Computed values

r2SCAN+rVV10 run on Sb4SeS2 (R-3m, #166) finished: bulk elastic modulus = 37 GPa
a fit to the RPA's screening (on r2SCAN's bands) run on GaNbO4 (C2/m) finished: screening wave vector = 1.39 Å⁻¹
isotropic Eliashberg theory in r2SCAN run on Ho2NiSi (Amm2, #38), spin-orbit: if heavy finished: superconducting T_c within the isotropic approximation to Eliashberg theory = 0.1 K
HSE06 hybrid DFT run on TlSeS (C2, #5) finished: calculated E_g^dir = 1.14 eV
HSE06 hybrid DFT run on spinel ZnSc2O4 finished: calculated E_g = 4.88 eV
r2SCAN meta-GGA run on HfZr3N2 (Amm2), (013) surface finished: surface energy = 2.05 J/m2
r2SCAN meta-GGA run on Zn2Si2SbAs3 (C2, #5) finished: lattice contribution to the thermal conductivity at 300 K, maximized over direction (Boltzmann equation, r2SCAN functional) = 17.47 W/m-K
r2SCAN+U run on Sr2Mo3O8(11-20) slab (P63mc, #186) finished: ionization energy = 4.11 eV
r2SCAN+U run on Mg2MnAsO6 (P1, #1) finished: E_form = -2.24 eV/atom
HSE06 hybrid DFT run on KSr(CO3)F (P-6m2) finished: calculated E_g^dir = 5.91 eV [experimental value: optical gap = 6.36 eV (single crystal, UV transmission cut-off wavelength)]
HSEsol run on Ba4SbCl5 (Immm, #71) finished: calculated E_g^dir = 1.84 eV, calculated band gap with SOC = 1.75 eV, density ρ = 3.82 g cm⁻³, formation energy ΔE_cp relative to the most competing phases = 60 meV/atom
AMSET without the carriers' screening of phonons (r2SCAN's bands fitted to HSE06's, with spin-orbit coupling) run on In2SbP (I-42d, #122) finished: intrinsic electron–polar-phonon scattering rate at 900 K = 22.4 per ps
r2SCAN meta-GGA run on ZrSnTe(001) slab (P4/nmm, #129) finished: work function Φ = 4.71 eV
r2SCAN+rVV10 run on TaI4(211) slab (C2/m, #12) finished: surface energy = 0.24 J/m2
r2SCAN meta-GGA run on ZnBe2S3 (Cc, #9) finished: bulk elastic modulus = 90 GPa
r2SCAN+rVV10 run on Zn5TeSe4 (P3m1), (11-20) surface finished: surface energy = 0.43 J/m2